Computed values

* VSiC$_{2}$ (space group Pmn2$_{1}$): r2SCAN density 3.921 g/cc, mean distance to the closest neighbouring atom 1.895 Å, cell parameter a 3.095 Å, unit-cell edge length b 6.387 Å, lattice constant c 4.415 Å, ⟨d$_{NN}$⟩ (V site, 4-fold coordination) 1.961 Å
* CdAg$_{2}$GeSe$_{2}$S$_{2}$ (space group P1): PBEsol average volume per atom 23.9 Å3/atom
* ZnHgCd$_{2}$Se$_{3}$S (space group Pmm2): Stillinger-Weber (force field) frequency of the lowest Γ-point optical mode (negative values denote imaginary frequencies) 63.18 cm⁻¹
* LuCoPO (space group P4/nmm), +1.5% biaxial strain in the (001) plane, other dimensions held: PBEsol+DMFT maximum dynamically screened moment of a d shell in the paramagnetic state 0.280 μB, largest instantaneous d-shell magnetic moment 1.405 μB, mass enhancement factor 1.504
* PbInScBr$_{6}$ (space group P312): PBEsol (remark: without LO-TO splitting) highest-frequency Γ mode without LO–TO splitting 222 cm⁻¹
* hcp Ag (space group P63/mmc), +1% biaxial strain in the (11-20) plane: r2SCAN (remark: without LO-TO splitting) highest-frequency Γ mode without LO–TO splitting 152 cm⁻¹
* Cs$_{2}$AsNO$_{6}$ (space group Pmm2): PBEsol E$_{f}$ -1.21 eV/atom
* MoRu$_{4}$Nb$_{3}$ (space group P4/mmm): HSE06 calculated band gap E$_{g}$ 0.00 eV
* Al$_{8}$CuRhW$_{2}$ (space group P312): MACE-MPA-0 (machine-learned potential) average volume per atom 14.9 Å3/atom
* CuPt$_{2}$Zr (space group I4/mmm): HISS calculated band gap E$_{g}$ 0.00 eV
* Hg2OTe (space group I-42d): TM average volume per atom 24.8 Å3/atom
* Al$_{2}$GaLu$_{2}$N$_{5}$ (space group I$\bar{4}$m2): PET-OMAD-S+D3(BJ) (machine-learned potential) frequency of the lowest Γ-point optical mode (negative values denote imaginary frequencies) 60.85 cm⁻¹
* tetragonal rutile SnO$_{2}$, +1.5% biaxial strain in the (100) plane: WC elastic strain energy 4.400 meV per atom, average of the two in-plane principal stresses (tension taken as positive) 3.869 GPa
* PtTi$_{2}$S$_{4}$Se$_{2}$ (space group P3m1): rVV10 E$_{f}$ -1.02 eV/atom
* InK$_{2}$H$_{5}$ (space group P4/mmm): LDA E$_{f}$ -0.15 eV/atom
* ordered Sn$_{0.6}$Si$_{0.1}$Ge$_{0.3}$ (space group R3m): PBEsol average volume per atom 29.5 Å3/atom
* RuNb$_{3}$TaN$_{5}$ (space group P3m1): PET-OMat-S (machine-learned potential) (remark: without LO-TO splitting) highest-frequency Γ mode without LO–TO splitting 645 cm⁻¹
* Ni$_{2}$PdHfGe$_{2}$ (space group P4mm), +1% biaxial strain in the (001) plane: r2SCAN lattice strain Δd/d$_{0}$ of the (001) planes -1.190 %
* CsK2RbAu2P2 (space group #6), +1% (001) biaxial strain: HSE06 calculated minimum direct band gap 1.515 eV, elastic strain energy 0.341 meV per atom, average of the two in-plane principal stresses (tension taken as positive) 0.171 GPa
* ZnLa$_{2}$O$_{4}$ (space group I4/mmm): PET-OMat-S (machine-learned potential) second-order elastic constant C$_{44}$ 32.60 GPa, VRH Poisson's ratio 0.321, polycrystalline longitudinal sound velocity 5.380 km/s, v$_{t}$ (polycrystal) 2.762 km/s, θ$_{D}$^el 374.3 K
* CdAg$_{2}$GeSeTe$_{3}$ (space group Cm), -1% uniaxial strain along [100]: MACE-MPA-0 (machine-learned potential) elastic strain energy 0.306 meV per atom, uniaxial normal stress (compression negative) -0.308 GPa
* Heusler FeCo2Ge (space group Fm-3m), +2.4% uniaxial strain along [110]: LAK density of states within about 0.2 eV of the Fermi energy 0.147 states/eV per atom, degree of spin polarisation around E$_{F}$ 98.98 %, max. atomic spin moment m$_{s}$ 3.136 μB
* SnNi (space group P6$_{3}$/mmc): HSE06 frequency of the lowest Γ-point optical mode (negative values denote imaginary frequencies) 134.3 cm⁻¹
* Mg$_{4}$CsAs$_{3}$ (space group P4/mmm): r2SCAN frequency of the lowest Γ-point optical mode (negative values denote imaginary frequencies) 41.70 cm⁻¹, average lattice thermal conductivity at 300 K 2.565 W m-1 K-1, basal-plane (⊥ c) lattice thermal conductivity at T = 300 K 3.438 W m-1 K-1, directionally averaged lattice thermal conductivity at 300 K without isotope scattering 2.630 W m-1 K-1
* GaRbSbH (space group P3m1): DD-RSH-CAM calculated band gap E$_{g}$ 1.37 eV
* PbGaIO$_{6}$ (space group P312): PBEsol θ$_{D}$^el 359.7 K
* TiBaO$_{3}$ (space group Amm2), +3.38% shear strain between [100] and [001]: r2SCAN ε$_{s}$ 38.1; vs expt.: unstrained TiBaO3 (orthorhombic perovskite, Amm2): static permittivity = 800 (213 to 268 K, approximate, below 100 MHz)
* r-BN (space group R3m), +2% uniaxial strain along [11-20], other dimensions held: rev-vdW-DF2 calculated band gap E$_{g}$ 3.94 eV; vs expt.: unstrained BN (3-layer polytype, R3m): optical gap = 5.95 eV (8 K, micro-photoluminescence)
* TlCs$_{4}$Cl$_{5}$ (space group I4): r²SCAN+SOC (remark: doubtful) harmonic average of the effective mass of holes over crystal directions 2.261 m0
* SnAuNaSe$_{2}$ (space group P2/c): r2SCAN E$_{f}$ -0.57 eV/atom
* AlCd$_{2}$LiSe$_{4}$ (space group I$\bar{4}$2m): N12 θ$_{D}$^el 219.6 K
* La2S3 (space group C2/m): HSE06 calculated band gap E$_{g}$ 3.00 eV; vs expt.: La2S3 (phase not stated): band gap = 2.8 eV